## C$_9$H$_{10}$HoNO$_9$ in P$\bar{1}$, triclinic
HSE06 results
remark: 4f levels left out
calculated least direct gap: 3.75 eV

## CsHgRhCl$_6$ in P312, trigonal
HSE06 results
calculated least direct gap: 3.65 eV
calculated band gap with spin-orbit coupling: 3.58 eV
calculated least direct gap with spin-orbit coupling: 3.58 eV

## PbZrO$_3$ in Imma, orthorhombic
HSE06 results
calculated least direct gap: 3.29 eV
calculated band gap with spin-orbit coupling: 2.82 eV
calculated least direct gap with spin-orbit coupling: 2.98 eV

## Cs3ScU2Se6 in C2/m
HSE06 results
calculated least direct gap: 0.80 eV

## Ba2GaNbO6 in R-3m
HSE06 results
calculated least direct gap: 4.63 eV
calculated band gap with spin-orbit coupling: 4.63 eV

## GdMnGe$_2$O$_7$ in Cmme, orthorhombic
HSE06 results
calculated least direct gap: 3.77 eV

## TlDyTe$_2$ in R$\bar{3}$m, rhombohedral
HSE06 results
remark: 4f levels left out
calculated least direct gap: 1.93 eV
calculated band gap with spin-orbit coupling: 0.83 eV
calculated least direct gap with spin-orbit coupling: 1.73 eV

## Nb9O21(AsO4) in C2
HSE06 results
calculated least direct gap: 3.84 eV
calculated band gap with spin-orbit coupling: 3.73 eV

## AcHSe in P6$_3$/mmc, hexagonal
HSE06 results
calculated least direct gap: 3.29 eV
calculated band gap with spin-orbit coupling: 3.23 eV
calculated least direct gap with spin-orbit coupling: 3.26 eV

## NH$_4$Fe(SO$_4$)$_2$ in R3, rhombohedral
HSE06 results
calculated least direct gap: 3.74 eV

## Ba$_2$N$_2$Te in C2/m, monoclinic
HSE06 results
calculated least direct gap: 1.48 eV
calculated band gap with spin-orbit coupling: 1.25 eV

## Ga2Te2Se in Cc
HSE06 results
calculated least direct gap: 1.12 eV
calculated band gap with spin-orbit coupling: 1.02 eV
calculated least direct gap with spin-orbit coupling: 1.02 eV
experiment: Ga2Te2Se (defect zincblende with ordered vacancy planes, F-43m): band gap 1.22 eV (optical transmission and reflectance)

## KCaSnCl$_5$ in C2/c, monoclinic
r2SCAN+rVV10 results
calculated least direct gap: 3.76 eV
calculated band gap with spin-orbit coupling: 3.66 eV

## Y$_2$In$_3$PuTe$_6$ in C2/m, monoclinic
HSE06 results
calculated least direct gap: 0.57 eV

## RhSnSbO$_6$ in P4$_2$nm, tetragonal
HSE06 results
calculated least direct gap: 2.80 eV
calculated band gap with spin-orbit coupling: 2.65 eV
calculated least direct gap with spin-orbit coupling: 2.76 eV

## RaErAgTe3 in Cmcm
r2SCAN+rVV10 results
remark: 4f levels left out
calculated least direct gap: 1.39 eV
calculated band gap with spin-orbit coupling: 0.80 eV
calculated least direct gap with spin-orbit coupling: 1.16 eV

## Nb2Co2AlBi in I-42d
HSE06 results
calculated least direct gap: 1.27 eV
calculated band gap with spin-orbit coupling: 1.21 eV
calculated least direct gap with spin-orbit coupling: 1.21 eV

## Ra$_2$LuRuO$_6$ in Fm$\bar{3}$m, cubic
HSE06 results
calculated least direct gap: 2.26 eV

## Hf$_2$ZrN$_4$ in Cmcm, orthorhombic
HSE06 results
calculated least direct gap: 1.00 eV
calculated band gap with spin-orbit coupling: 0.74 eV
calculated least direct gap with spin-orbit coupling: 1.00 eV

## C$_{15}$H$_{19}$NO$_4$ in P$\bar{1}$, triclinic
HSE06 results
calculated least direct gap: 4.42 eV
calculated band gap with spin-orbit coupling: 4.34 eV

## C$_{17}$H$_{14}$BrNO$_4$ in P$\bar{1}$, triclinic
HSE06 results
calculated least direct gap: 3.93 eV
calculated band gap with spin-orbit coupling: 3.91 eV

## CsGaNpBr$_6$ in P312, trigonal
HSE06 results
calculated least direct gap: 1.97 eV

## Rb3Sr2PtO6 in C2/m
HSE06 results
calculated least direct gap: 1.27 eV

## DyNd2Te6Tl3 in C2/m
HSE06 results
remark: 4f levels left out
calculated least direct gap: 1.73 eV
calculated band gap with spin-orbit coupling: 0.82 eV
calculated least direct gap with spin-orbit coupling: 1.53 eV